Simulation summary

Q: What does HSE06 give for SnGe2Si (space group I-42d)?
A: The formation energy from the elements is 0.0 eV atom⁻¹.

Task: estimate the r2SCAN result for Pd8Ge2Te (space group C2/m).
Answer: formation energy from the elements -0.4 eV atom⁻¹

Q: What does r2SCAN give for Zr4Rh2N (space group Fd-3m) (ISPIN = 1)?
A: The formation energy from the elements is -1.1 eV atom⁻¹.

Task: estimate the r²SCAN+rVV10 result for GaAsTe2 (space group R-3m).
Answer: formation energy from the elements 0.0 eV atom⁻¹

Task: estimate the HSE06 result for PbSb2Te4 (space group R-3m).
Answer: formation energy from the elements -0.2 eV atom⁻¹

Q: What does HSE06 give for SrZn2O3 (space group Immm)?
A: The formation energy from the elements is -1.9 eV atom⁻¹.

Q: What does revTPSS give for Ta2Rh5Ge (space group Pbam)?
A: The formation energy from the elements is -0.6 eV atom⁻¹.

Task: estimate the r2SCAN result for Ca24NiSc12O36 (space group Pmmm) (ISPIN = 1).
Answer: formation energy from the elements -3.0 eV atom⁻¹

Q: What does r2SCAN give for Fe11Os5 (space group P4/mmm)?
A: The formation energy from the elements is 0.1 eV atom⁻¹.

Q: What does PBEsol give for Zr7Pd16Ga8Po (space group Fm-3m)?
A: The formation energy from the elements is -0.7 eV atom⁻¹.

Q: What does r2SCAN give for Y2ReC2 (space group Pnma)?
A: The formation energy from the elements is -0.5 eV atom⁻¹.

Q: What does r²SCAN+rVV10 give for Rb2In7Bi (space group P4mm)?
A: The formation energy from the elements is -0.2 eV atom⁻¹.

Q: What does r2SCAN give for ZrCO4 (space group I41/amd) (ISPIN = 1)?
A: The formation energy from the elements is -2.4 eV atom⁻¹.

Task: estimate the r2SCAN result for Hf2TcCo (space group Fm-3m).
Answer: formation energy from the elements -0.5 eV atom⁻¹

In experiments on GaAs (F-43m), the formation enthalpy is -17 kcal/mol (298 K).
Task: estimate the r²SCAN+rVV10 result for wurtzite GaAs (space group P63mc).
Answer: formation energy from the elements -0.4 eV atom⁻¹

Q: What does r²SCAN+rVV10 give for Tl5Al3Se8 (space group P-42m)?
A: The formation energy from the elements is -0.7 eV atom⁻¹.

Q: What does r2SCAN give for Zr3TiTa8N16 (space group Amm2) (ISPIN = 1)?
A: The formation energy from the elements is -1.4 eV atom⁻¹.

Task: estimate the r²SCAN+rVV10 result for Na6Cd7S10 (space group Cm).
Answer: formation energy from the elements -1.0 eV atom⁻¹

Task: estimate the HSE06+D3 result for TlCdCl3 (space group Pnma).
Answer: formation energy from the elements -1.3 eV atom⁻¹

Q: What does r2SCAN give for Sr2GaTaO6 (space group I4/m)?
A: The formation energy from the elements is -3.1 eV atom⁻¹.

Task: estimate the r²SCAN+U result for RaCd2V2O8 (space group I41/acd).
Answer: formation energy from the elements -2.3 eV atom⁻¹

Task: estimate the HSE06 result for K2Cu2SnTe4 (space group Fmm2).
Answer: formation energy from the elements -0.6 eV atom⁻¹

Task: estimate the r2SCAN result for LuAu3 (space group Pmmn).
Answer: formation energy from the elements -0.7 eV atom⁻¹

In the lab, AgInTe2 (I-42d) shows a formation enthalpy of -115 kJ/mol (at 298 K, by electromotive force measurements).
Q: What does r²SCAN+rVV10 give for AgInTe2 (space group I-42d) (no spin)?
A: The formation energy from the elements is -0.3 eV atom⁻¹.

Task: estimate the r2SCAN result for ZrGe2 (space group Fddd).
Answer: formation energy from the elements -0.5 eV atom⁻¹

Task: estimate the r2SCAN result for Th2Zn2In (space group Cmmm).
Answer: formation energy from the elements -0.4 eV atom⁻¹

Task: estimate the r2SCAN result for Sc3MnC4 (space group Immm).
Answer: formation energy from the elements -0.6 eV atom⁻¹

Q: What does r2SCAN give for Fe2Al3Si (space group Fd-3m)?
A: The formation energy from the elements is -0.3 eV atom⁻¹.

Q: What does r2SCAN give for μ-Nb6Co7 (space group R-3m)?
A: The formation energy from the elements is -0.1 eV atom⁻¹.

Task: estimate the r²SCAN+rVV10 result for ScZr3 (space group Pm-3m).
Answer: formation energy from the elements 0.1 eV atom⁻¹

Q: What does r²SCAN+rVV10 give for ZrAu2 (space group I4/mmm)?
A: The formation energy from the elements is -0.6 eV atom⁻¹.

Q: What does r2SCAN give for La6Co2Ag (space group Immm)?
A: The formation energy from the elements is -0.1 eV atom⁻¹.